We ran r²SCAN+U on LiMn2Fe3O8 (space group P43212) and found that its calculated smallest direct gap is 0.99 eV. When Sc₂CoSrS₆ (space group C2/m, monoclinic) is calculated with r²SCAN, the calculated density is 3.33 g/cm^3, the energy relative to competing phases is 78 meV atom⁻¹, the cohesive energy per atom is 4.91 eV/atom and the Fermi-level density of states is 0.10 per eV per atom. When AlZn₃Sb₃ (space group P4̄m2, tetragonal) is calculated with r²SCAN+rVV10, the magnetic moment is 0.00 μB/atom. When wurtzite cadmium(II) telluride is calculated with HSEsol, the calculated smallest direct gap is 1.55 eV, the calculated density is 5.86 g/cm^3 and the energy relative to competing phases is -315 meV atom⁻¹. Experiment gives it a density of 5.9 g/cm³ (wurtzite, 300 K). Experiment gives CdTe (P63mc) a band gap of 1.47 eV (film, UV-Vis absorption). We ran r²SCAN+rVV10 on GaLa₃P₄ (space group Pmn2₁, orthorhombic) and found that its magnetic moment is 0.00 μB/atom. When ZnLaSiSb (space group Cmcm, orthorhombic) is calculated with r²SCAN+rVV10, the formation enthalpy is -0.67 eV/atom. We ran r²SCAN on Ca₅MgFe₄C₁₄O₄₀ (space group P1̄, triclinic) and found that its largest local moment is 3.85 μB, its saturation magnetisation μ_0M_s is 0.00 T and its E(lowest non-FM order) − E(FM) is -24 meV per magnetic atom. We ran r²SCAN on ScCa₃ (space group P4/nmm, tetragonal) and found that its magnetic moment is 0.04 μB/atom. We ran r²SCAN on Ru₂SrS₅ (space group I4/mcm, tetragonal) and found that its calculated VBM–CBM gap is 0.00 eV. We ran r²SCAN on MnLaSi₂ (space group Cmcm, orthorhombic) and found that its compression modulus is 85 GPa. We ran r²SCAN on Ag₅Ti₃Sr (space group P2₁/m, monoclinic) and found that its largest local moment is 0.93 μB, its saturation magnetisation μ_0M_s is 0.00 T, its modulus of the electron spin polarization P(EF) is 0.00 % and its E(lowest non-FM order) − E(FM) is -19 meV per magnetic atom. We ran r²SCAN+rVV10 on the (101) surface of MoCr2Mn2 (space group I4/mmm) and found that its specific surface energy is 2.57 J/m2. When In₂CoCuSe₅ (space group Pm, monoclinic) is calculated with r²SCAN+rVV10, the formation enthalpy is -0.47 eV/atom. We ran r²SCAN, by a search for non-collinear orders on Na₄Sr₄Ti₃GeRu₄O₂₄ (space group P4̄3m, cubic) and found that its M_tot (noncollinear) is 0.00 μB per formula unit. When RuNbO5 (space group P21/c) is calculated with r²SCAN+rVV10, the cell volume per atom is 11.2 Å3/atom. When WHfO₅ (space group P1̄, triclinic) is calculated with HSE06+D3, the formation enthalpy is -2.72 eV/atom. When manganese ditelluride (MnTe₂) (space group P3̄m1, trigonal) is calculated with r²SCAN, the cell volume per atom is 27.3 Å3/atom. As measured, MnTe2 (Pa-3) has a volume of 27.89 Å³/atom (diffraction). When Ag2AlIO6 (space group Fm-3m) is calculated with r²SCAN+rVV10, the shear elastic modulus is 84 GPa and the E is 219 GPa. When CaBr₂O₆ (space group P3̄, trigonal) is calculated with r²SCAN, the magnetic moment is 0.00 μB/atom. When Cr3BO6 (space group Pnma) is calculated with r²SCAN, the formation enthalpy is -2.46 eV/atom. When Na2BaMgI6 (space group P21) is calculated with r²SCAN, the calculated density is 4.27 g/cm^3, the energy relative to competing phases is 33 meV atom⁻¹ and the cohesive energy per atom is 2.90 eV/atom. We ran r²SCAN+rVV10 on Ga₂HgS₂ (space group P3̄m1, trigonal) and found that its formation enthalpy is -0.61 eV/atom. When Sn₃Al₂Mn₂Si₂ (space group I4/mmm, tetragonal) (ISPIN = 1) is calculated with r²SCAN, the formation enthalpy is -0.07 eV/atom. We ran r²SCAN on RbSrLuTeO6 (space group F-43m) and found that its shear elastic modulus is 86.6 GPa and its E is 217 GPa.